DFT results

lead hafnate in R3m (-1% (0001) biaxial strain) was studied in DFT-HSE06, where its theoretical band gap equals 4.10 eV. When unstrained PbHfO3 (perovskite, Pbam) is measured, the band gap is 3.4 eV (optical measurement).
Within TPSS, Mn2AsCl in P4mm (remark: doubtful: it includes the strain energy of another functional's geometry) is found to have an energy of formation of -0.18 eV/atom.
Within DFT-PBEsol, NbBiTe4 in P21/m is found to have a volume of 28.6 Å³/atom.
Ge2Al2Te5 in P-3m1 (-1.2% (0001) biaxial strain) was studied in rev-vdW-DF2, where its strain normal to the (0001) plane equals 0.945 %.
Within PBE+D3(BJ), BiSb3Te6 in R3m (+1.2% [1-100] uniaxial strain) is found to have a volume of 32.1 Å³/atom.
Al3FeCo2Ni2 in I4mm (+1.6% uniaxial strain along [100]) was studied in DFT (LDA), where its net moment equals 0.58 μB/atom.
CdSnO2 in P4mm (under 4 GPa) was studied in PBE+D3, where its theoretical smallest direct gap equals 1.005 eV.
ordered Hf0.75Ti0.25N in Pm-3m was studied in DFT-r2SCAN, where its volume equals 11.1 Å³/atom.
dinickel silicide in P-62m was studied in DFT-PBEsol, where its density equals 7.554 g/cm³, its mean distance to the nearest neighbour equals 2.324 Å, its lattice constant a equals 6.405 Å, its lattice constant c equals 2.700 Å and its mean distance from the Ni site to its first shell of neighbours equals 2.440 Å. As measured, Ni2Si (orthorhombic, Pnma) has a density of 7.23 g/cm³.
Ni2Ru2SiGe3 in Pm was studied in DFT-PBEsol, where its energy of formation equals -0.42 eV/atom.
Within HSE06@PBE, a sheet of Sn2PtS2Se4 (+3.2% biaxial strain in its plane) is found to have a theoretical smallest direct gap of 2.022 eV.
ordered Ge0.2Si0.8C in R3m was studied in DFT (LDA), where its density of states within about 0.2 eV of the Fermi level equals 0.185 states/eV per atom.
Within SevenNet-l3i5 (machine-learned potential), IrPtGeSi in Pm is found to have a shear modulus (Hill average) of 32.94 GPa and a Young's modulus (Hill average) of 92.56 GPa.
MgZnO2 in C2/m (at 10 GPa) was studied in DFT-PBEsol, where its theoretical band gap equals 2.45 eV. Experimentally, Mg0.5Zn0.5O (alloy) has a band gap of 4.5 eV (film).
NbTaCN in R-3m (ordered R-3m structure with 38% unlike-atom pairs) was studied in PET-MAD-S 1.6 (machine-learned potential), where its volume equals 11.1 Å³/atom.
Sn2KCl5 in I4/mcm (under 1 GPa) was studied in DFT-PBE (remark: without LO-TO splitting), where its top optical phonon equals 241 cm-1.
NbHf5N6 in P-3m1 (-1% (0001) biaxial strain) was studied in DFT-PBEsol, where its density of states within about 0.4 eV of the Fermi level equals 0.314 states/eV per atom.
Within DFT-PBE, Sc2NbO5 in Cmc21 is found to have an energy of formation of -3.19 eV/atom.
Al2In2As3Sb in R3m was studied in SevenNet-0 (machine-learned potential), where its lowest optical phonon at the zone centre (negative if imaginary) equals 35.19 cm⁻¹.
ordered Hf0.25Zr0.75O2 in Amm2 (-1% (010) biaxial strain) was studied in HSE06@PBE, where its theoretical smallest direct gap equals 6.222 eV.
Within DFT-r2SCAN, ordered Ta0.5Nb0.5N in Amm2 (+1% [100] uniaxial strain, lateral dimensions fixed) is found to have a mean distance to the nearest neighbour of 2.208 Å, a shortest distance from N to its first shell of neighbours of 2.197 Å and a longest distance from N to its first shell of neighbours of 2.242 Å.
MgMnS2 in Cm was studied in DFT-PBE (remark: not the ground state), where its largest spin moment on one atom equals 4.308 μB.
Au3InO2 in Pmma (+1.5% [001] uniaxial strain) was studied in PET-OMat-S (machine-learned potential), where its energy relative to the unstrained cell equals 0.362 meV/atom and its uniaxial stress, positive in tension equals 0.382 GPa.
Within DFT-PBEsol, ordered PbSe0.5Te0.5 in P3m1 is found to have an energy of formation of -0.29 eV/atom.